Compound; Symmetry; Case; Theory; Remark; Result; experiment
orthorhombic ordered Zr₀.₅Ti₀.₅Nb₂Cd; Pmmm, no. 47; superlattice with 2/2 periodicity; HSE; -; DOS near EF (about ±0.4 eV) 0.860 states/eV per atom; -
Br₂Cd; -; isolated sheet, bilayer, one layer rotated by 180°, Br directly above Br; rev-vdW-DF2; -; electron affinity χ 4.39 eV; -
fluorite-type Al₂Pt; -; -; GGA-PBEsol; -; E_form -0.87 eV per atom; formation enthalpy = -252 kJ/mol, or -0.8706 eV/atom (quoted from the de Boer and Pretorius compilations)
GdYIn2Al4; P4/mmm; 2 + 2 superlattice; GGA-PBEsol; -; calculated energy gap 0.00 eV; -
tetragonal BCLaRh; P4/nmm, no. 129; -; TM; -; atomic volume 14.6 Å^3/atom; -
Co2TiSi2; I4/mmm; -; r²SCAN; -; E_form -0.57 eV per atom; -
orthorhombic AgAuCo₂Cu₂Sn₂; Pmmm, no. 47; superlattice with 1/1 periodicity; OFR2; -; DOS near EF (about ±0.4 eV) 0.663 states/eV per atom; -
HoOH; F-43m; -; GGA-PBEsol; -; largest on-site spin moment 3.830 Bohr magnetons; -
ReMoB2; P2/c; 2 + 2 superlattice; MACE-MPA-0 (machine-learned potential); -; "shear modulus (VRH average) 150.2 GPa; E_VRH 401.0 GPa; Poisson's ratio (Hill) 0.335; isotropic aggregate VP 6.989 km s⁻¹; polycrystalline transverse sound velocity 3.486 km s⁻¹; elastic-constant Debye temperature TD 536.9 K"; -
tetragonal Fe₂Pt₂RhRu; P4mm, no. 99; superlattice with 1/1 periodicity; GGA-PBEsol; not the ground state; "DOS near EF (about ±0.4 eV) 1.167 states/eV per atom; spin polarisation of the electronic states near the Fermi level 7.27 %; largest on-site spin moment 2.646 Bohr magnetons; magnetocrystalline anisotropy K per atom (K > 0 for an easy axis) 0.139 meV atom⁻¹; magnetocrystalline anisotropy energy per unit volume (positive values favor an easy axis) 1.693 MJ/m³; orbital contribution to the magnetic moment of the most magnetic element 0.054 Bohr magnetons"; -
orthorhombic AlGaMgSe₄; P222, no. 16; superlattice with 1/1 periodicity; HSE; -; E_form -1.02 eV per atom; -
Pd2CuNiIn4Bi2; P3m1; 2 + 2 superlattice; GGA-PBEsol; -; DOS near EF (about ±0.4 eV) 0.446 states/eV per atom; -
tetragonal YNbO4; I41/a; -; HSE; -; calculated energy gap 5.45 eV; YNbO4 (C2/c): optical gap = 4.4 eV (luminescence excitation spectrum)
delafossite AgInO₂; R-3m, no. 166; -; RPA@r2SCAN; -; E_form -1.24 eV per atom; -
Ge2AsP; Aem2; 2 + 2 superlattice; GGA-PBEsol; -; DOS near EF (about ±0.4 eV) 0.266 states/eV per atom; -
CdTe; P63/mmc; -; SG4; -; DOS near EF (about ±0.4 eV) 0.283 states/eV per atom; -
tetragonal MgPt₂Ta; P4/mmm, no. 123; -; OFR2; -; DOS near EF (about ±0.4 eV) 0.416 states/eV per atom; -
hexagonal AlSc₂; P6₃/mmc, no. 194; -; r²SCAN; -; "lattice parameter a 4.891 angstrom; c-axis lattice parameter 6.168 angstrom; calculated density 3.037 g cm⁻³; mean NN distance 2.911 angstrom; average bond length from Sc to its 11 closest atoms 3.140 angstrom"; a = 4.888, c = 6.166 Å (Ni2In type, powder, X-ray diffraction)
monoclinic Cu₂GeSe₃; Cc, no. 9; -; PET-OMAD-S (machine-learned potential); -; atomic volume 21.1 Å^3/atom; volume = 21.48 Å³/atom (293 K, diffraction)
orthorhombic GaIn₃PdPt; Cmme, no. 67; superlattice with 1/1 periodicity; GGA-PBEsol; -; E_form -0.43 eV per atom; -
hexagonal AlGaNp; P6/mmm, no. 191; superlattice with 1/1 periodicity; PBEsol+SOC; -; calculated energy gap 0.00 eV; -
monoclinic MoO₄Ta; P2/m, no. 10; -; rMGGAC; -; largest on-site spin moment 2.495 Bohr magnetons; -
hexagonal B₄CrMn; P6/mmm, no. 191; superlattice with 2/2 periodicity; r²SCAN; doubtful; "shear modulus (VRH average) 171.9 GPa; E_VRH 407.6 GPa; C11 589.1 GPa; C12 136.3 GPa; C13 74.54 GPa; C33 309.2 GPa"; -
hexagonal Ni₆SbSn; P-6m2, no. 187; superlattice with 1/1 periodicity; r²SCAN; -; E_form -0.13 eV per atom; -
triclinic ordered NiZr₀.₅Ti₀.₅; P-1, no. 2; superlattice with 4/4 periodicity; optB88-vdW; -; calculated energy gap 0.00 eV; -
ZnSnO3; -; sheet, two layers, parallel, O over O; rev-vdW-DF2; -; interlayer binding energy Eb of the two sheets 0.165 J m⁻²; -
monoclinic CeN₄Sr₂Zr; P2/m, no. 10; superlattice with 1/1 periodicity; GGA-PBEsol; -; directional harmonic mean hole mass ⟨1/mh*⟩⁻¹ 0.407 m_0; -
rhombohedral ordered PbCdS₁.₅Se₀.₅; R3m, no. 160; -; HSE; -; E_form -0.57 eV per atom; -
tetragonal Fe₃NiPd₄; I4/mmm, no. 139; -; GGA-PBEsol; -; "C44 116.7 GPa; Poisson's ratio (Hill) 0.306; isotropic aggregate VP 5.528 km s⁻¹; polycrystalline transverse sound velocity 2.922 km s⁻¹; elastic-constant Debye temperature TD 412.9 K"; -
orthorhombic Cu₂InSe₄Tl; P222₁, no. 17; superlattice with 2/2 periodicity; PET-OMat-S (machine-learned potential); -; "shear modulus (VRH average) 19.25 GPa; E_VRH 51.16 GPa; Poisson's ratio (Hill) 0.329; isotropic aggregate VP 3.521 km s⁻¹; polycrystalline transverse sound velocity 1.777 km s⁻¹; elastic-constant Debye temperature TD 200.3 K"; -
tetragonal Ge₂TaV₂Zr; P4mm, no. 99; -; AM05; -; DOS near EF (about ±0.4 eV) 0.510 states/eV per atom; -
orthorhombic Ge₃SiTaZr; Pmm2, no. 25; superlattice with 1/1 periodicity; PET-MAD-S 1.6 (machine-learned potential); -; "shear modulus (VRH average) 71.24 GPa; E_VRH 179.7 GPa; Poisson's ratio (Hill) 0.261; isotropic aggregate VP 5.060 km s⁻¹; polycrystalline transverse sound velocity 2.878 km s⁻¹; elastic-constant Debye temperature TD 372.8 K"; -